HSE06 run on laurionite-type HPbOI finished: volume = 22.4 Å3/atom [expt.: volume = 21.56 Å³/atom (diffraction)]
PET-MAD-S 1.6 (machine-learned potential) run on Rh2Ni2AsP in P4mm, Ir substituting for Rh (next to 1 P), 1 in 8 finished: substitutional energy = 1.01 eV
PBEsol0 run on Cs2CaH4 in I4/mmm, tetragonal, neutral point defect Vac_{H} (1-fold site), 35 atoms per supercell finished: calculated widest gap in the density of states around EF = 2.802 eV, calculated ε(lowest unoccupied) − ε(highest occupied) = 1.661 eV, total spin magnetic moment of the cell = 1 μB, maximum local spin moment = 0.030 μB
optPBE-vdW run on Y3Ir(010) slab in Pnma, orthorhombic, d_slab = 4.6 Å (remark: doubtful: it includes the strain energy of another functional's geometry) finished: surface formation energy = 0.98 J/m2
PBEsol run on LaY2Pd9 in P4/mmm, tetragonal, point defect Lu_{Y}, 1-in-4 replacement finished: electronic DOS in a window of about ±0.4 eV centered on the Fermi energy = 0.555 states/eV per atom
r2SCAN run on Li2PbSnS2Se2 in C2, neutral H interstitial, 32-atom cell finished: maximum host-atom displacement = 0.723 Å
PBEsol run on ScInS2(11-20) slab in R-3m, rhombohedral, d_slab = 3.7 Å finished: ionization energy = 5.41 eV
DD-r²SCANH run on BaMoO4 in C2/c finished: calculated widest gap in the density of states around EF = 6.839 eV, calculated ε(lowest unoccupied) − ε(highest occupied) = 6.839 eV [expt.: BaMoO4 (I41/a): optical gap = 4.43 eV (at an unstated temperature, by optical absorption, on a single crystal)]